DFT results

crystal, symmetry, case, experiment, functional, remark, result
Pd5Ag2Sb, I4/mmm, -, -, r2SCAN meta-GGA, -, electronic density of states near the Fermi level (within about 0.2 eV) 0.419 states/eV per atom
C6H21GaN3P, Cc, -, -, HISS, -, theoretical E_gap 6.50 eV
Cd2Zn5S5Se2, R3m, -, -, PET-OMat-S (machine-learned potential), without LO-TO splitting, highest optical phonon frequency at Γ 320 1/cm
Ti5Pt4Au, P4/mmm, -, -, PET-OMat-S (machine-learned potential), -, mean atomic volume 15.8 Å^3/atom
GdY3Ga4O12, Pm, -, -, DFT (PBEsol), -, highest spin magnetic moment among all atomic sites 6.857 Bohr magnetons
BiInO3 (bismuth indate), Pna21, +1.6% uniaxial strain along [010], unstrained BiInO3 (Pna21): volume 13.99 Å³/atom (diffraction), PET-OMAD-S (machine-learned potential), -, mean atomic volume 14.0 Å^3/atom
Ti3Zn5, Pmmm, -, -, MVS, -, magnetic moment per atom 0.25 μ_B/atom
Cs4Au2SbP, Amm2, -, -, rSCAN, -, theoretical E_gap 1.19 eV
SrIr3Ga2, P6/mmm, +2.25% shear strain between [1-100] and [11-20], -, PET-OMAD-S (machine-learned potential), -, E(ε) − E(0) 2.086 meV atom⁻¹; τ 1.723 GPa
ordered Mg2TeI1.5Br0.5, Cm, -, -, rVV10, without LO-TO splitting, highest optical phonon frequency at Γ 278 1/cm
Tl2CuAuI6, I4/mmm, -, -, DFT-LDA, -, theoretical E_gap 0.68 eV
ordered LaFeSi0.5Ge1.5, Cm, -, -, r2SCAN meta-GGA, -, mean atomic volume 18.9 Å^3/atom
ordered Cd0.6Zn0.4Se, Imm2, -, -, DFT (PBEsol), -, mean atomic volume 25.7 Å^3/atom
NiPd4In, Cmmm, -, -, r2SCAN meta-GGA, -, electronic density of states near the Fermi level (within about 0.2 eV) 0.656 states/eV per atom; spin polarisation in the vicinity of the Fermi level -45.97 %; G_VRH 52.43 GPa; VRH Young's modulus 142.3 GPa; highest spin magnetic moment among all atomic sites 0.855 Bohr magnetons; ν (Hill average) 0.357
Pb2AlNbO6, Fm-3m, on the lattice of Ba2AlNbO6, -, r2SCAN meta-GGA, -, hole effective mass mh* harmonically averaged over directions 0.481 m_0; G_VRH 82.85 GPa; VRH Young's modulus 210.3 GPa; stiffness matrix element C11 227.1 GPa; stiffness matrix element C12 114.1 GPa
Ta4TiC5, R-3m, -, -, PET-OMat-S (machine-learned potential), -, "stiffness matrix element C44 208.2 GPa; ν (Hill average) 0.250; longitudinal wave velocity of the polycrystalline aggregate 6.575 km s⁻¹; speed of sound (shear waves, polycrystal) 3.797 km s⁻¹; Debye temperature from elastic constants 563.6 K"
C6H2Cl4, P21/c, -, "volume 16.13 Å³/atom (295 K, diffraction)", PET-MAD-S 1.6+D3(BJ) (machine-learned potential), doubtful: it relaxed to a cell whose proportions differ from the given one's by over 8%, mean atomic volume 16.0 Å^3/atom
C5H6N2O5, P-1, -, -, GW (G0W0 from r²SCAN), -, theoretical E_gap 5.22 eV
wurtzite-stannite CZTS, -, -, -, r2SCAN meta-GGA, -, median optical transition energy 4.652 eV
Ba2MgSO6, Fm-3m, on the lattice of Sr2MgSO6, -, DFT (PBEsol), -, theoretical E_gap 2.28 eV
Ti6Co5Cu, Immm, -, -, DFT (PBEsol), -, mean atomic volume 12.9 Å^3/atom
TiPtNi2Si4, Pm, -2% uniaxial strain along [001], -, WC, -, mean atomic volume 13.6 Å^3/atom
Mn2CoNi9, P4/mmm, -, -, MACE-MPA-0 (machine-learned potential), -, "stiffness matrix element C44 128.3 GPa; ν (Hill average) 0.280; longitudinal wave velocity of the polycrystalline aggregate 6.236 km s⁻¹; speed of sound (shear waves, polycrystal) 3.449 km s⁻¹; Debye temperature from elastic constants 509.8 K"
Au2CoSn, F-43m, -, -, rev-vdW-DF2, -, formation enthalpy 0.16 eV atom⁻¹